According to a learned potential, on slabs that it relaxed and DFT didn't, SrSiF6 [R-3m] has an average surface energy of the equilibrium crystal shape from slabs relaxed with a machine-learned potential rather than DFT of 0.43 J m-2, a Wulff area fraction of the main facet family from slabs relaxed with a machine-learning potential but not with DFT of 74 %, a flatness of the Wulff construction from slabs optimized with a machine-learned interatomic potential and not with DFT of 1, an elongation of the Wulff polyhedron based on surface slabs relaxed by a machine-learned force field instead of DFT of 1.85 and a Wulff particle sphericity Ψ (surface slabs relaxed by a machine-learning force field, not DFT) of 0.86. According to DFT (r2SCAN), Ni3BiSb2Te [P3m1] has a heat of formation of -0.21 eV per atom. At the RPBE level, Pd3Au/Pd(111) at −2% strain shows a lowest ΔE for place exchange with the second layer of 0.35 eV and a deviation of OH above the scaling line of 0.21 eV. At the DFT code (LDA) level, hydrogen at 150 °C in rhodium with 10000 ppm added titanium shows a trap binding energy of 0.0336 eV, a log10 of the effective diffusion coefficient in m² s⁻¹ of -13.02, a log10(K_S,app [mol/(m³ Pa^½)]) of 0.184 and a log₁₀ of the gas permeability in mol/(m·s·Pa^(1/2)) of -12.83. At the DFT (r2SCAN) level, interstitial He in NbGe2 [P6222] shows a binding energy of a single interstitial He atom of -3.63 eV, an effective volume of one added helium atom of 11.4 Å^3 and a net spin moment change of the simulation cell after inserting one helium atom of 0.00 μB. At the DFT (PBE) level, tetragonal ThIrSi [P4/nmm] shows a density of 12.39 g/cm3, a crystal binding energy relative to isolated atoms of 6.94 eV per atom and a DOS(E_F) of 0.79 per eV per atom. At the DFT (r2SCAN) level, Ni3Cu2Be4Zn2 [I4/mmm] (no spin) shows a heat of formation of -0.29 eV per atom. According to the study of a defect (r2SCAN+rVV10, against HSE06's band edges, with one trapped carrier's self-interaction removed), a Se_{Br} center in CsCl-type TlBr [Pm-3m] has an E_f(defect) at E_F = (E_V + E_C)/2 for the most favorable chemical potentials of 0.40 eV. At the a hybrid's calculation of manganese's light (HSE06 ΔSCF on r2SCAN+U's structure, scaled to measurement) level, tetragonal Cs3CdCl5 [I4/mcm] shows an E_em(Mn²⁺) of 2.26 eV. According to DFT (r2SCAN), tetragonal La2MgCu2 [P4/mbm] has a calculated electronic band gap of 0.00 eV. According to DFT (r2SCAN), tetragonal Er5Pt3 [I4/mcm] has a heat of formation of -1.09 eV per atom. According to DFT (r2SCAN), cubic MgPtBi [F-43m] has a cell volume per atom of 22.5 Å³ per atom. According to the learned potential PET-OMATPES, at its own relaxed structure and not DFT's, tetragonal Pa2NiGe4Sb2 [I4/mmm] has a MLIP-relaxed volume of 21.48 Å³ per atom, a MLIP formation energy (MLIP-relaxed structures) of -0.365 eV per atom and an energy relative to competing phases from a machine-learning potential at its own optimized geometries of 119 meV/atom. According to r2SCAN+rVV10, rhombohedral Tl2SrXeS2 [R-3m] has a magnetization M of 0.00 μB per atom. At the a learned potential, on a structure that the potential relaxed and DFT didn't level, YMo6As2S6 [R-3] shows a volume of the MLFF-optimized structure without DFT optimization of 17.89 Å³ per atom, a MLFF formation energy E_form of the MLFF-optimised structure without DFT re-optimisation of -0.737 eV per atom and a ΔE_MLIP vs. competing phases (MLIP-relaxed, not DFT-relaxed) of 193 meV/atom. At the DFT (r2SCAN) level, the (01-11) facet of trigonal Li2SrO2 [P-3m1] shows an E_vac − E_VBM of 3.97 eV. At the DFT (r2SCAN) level, tetragonal VRe2Si2 [P4/mmm] shows a heat of formation of -0.39 eV per atom. At the DFT (PBEsol) level, Ga3InSb4 under −0.8% strain shows a formation enthalpy from the binaries of 13.3 meV/atom. At the r2SCAN+rVV10 level, tetragonal NbRh [P4/mmm] shows a heat of formation of -0.45 eV per atom. According to Quantum ESPRESSO (PBE), 10 µm of 3C-C, doped to 1e16 cm⁻³ has a reverse bias at breakdown of 1340 V, a drift velocity of electrons at the breakdown electric field of 1.68 10⁷ cm/s and a hole-initiated impact ionisation threshold (E_th,h) of 6.30 eV. At the DFT (r2SCAN) level, cubic perovskite SrGeO3 shows a magnetization M of 0.00 μB per atom. According to DFT (r2SCAN), tetragonal Dy2CrGeO8 [I-4m2] has a density of 6.08 g/cm3 and a decomposition energy (negative if stable) of -24 meV/atom. At the VASP (PBE) level, the carbon defect in GaN shows a trap energy E_T − E_V of 0.4524 eV, a peak temperature in deep level transient spectroscopy of 198 K, an emitted photon energy hν of 2.65 eV and a radiative capture coefficient for electrons of 1.56 10⁻¹³ cm³/s. According to GW (G₀W₀@r2SCAN), monoclinic Zr2Br6Cl [C2/m] (start: r²SCAN) has a calculated electronic band gap of 1.68 eV. According to DFT (r2SCAN), tetragonal La2Ni5C3 [P4/mbm] has a magnetization M of 0.00 μB per atom. At the DFT (PBE) level, the (103) facet of tetragonal TlCu2S2 [I4/mmm] shows an electron work function of 4.76 eV. At the DFT (r2SCAN) level, the (0001) facet of rhombohedral Ca2Pt3Ga [R-3m] shows a surface energy per unit area of 1.10 J m-2. At the DFT (r2SCAN) level, tetragonal YTiSi [P4/nmm] shows a density of 4.41 g/cm3, a decomposition energy (negative if stable) of -35 meV/atom and a crystal binding energy relative to isolated atoms of 5.23 eV per atom. According to our DFT code (PBEsol), HfO2: the (−111) surface of monoclinic HfO2 with 3 O and 2 H added, structure c7dbaf has a ΔE vs. initial structure of 0.51 eV. At the r2SCAN+rVV10 level, tetragonal scheelite BiVO4 [I41/a] shows a cell volume per atom of 12.6 Å³ per atom. In experiments on BiVO4 (Pbcn), the volume is 13.51 Å³/atom (diffraction). According to r2SCAN+rVV10, rhombohedral Na2HfCl6 [R-3] has a cell volume per atom of 25.3 Å³ per atom. At the DFT (r2SCAN) level, the (14-50) facet of rhombohedral Er3Pt4 [R-3] shows an electron work function of 3.78 eV.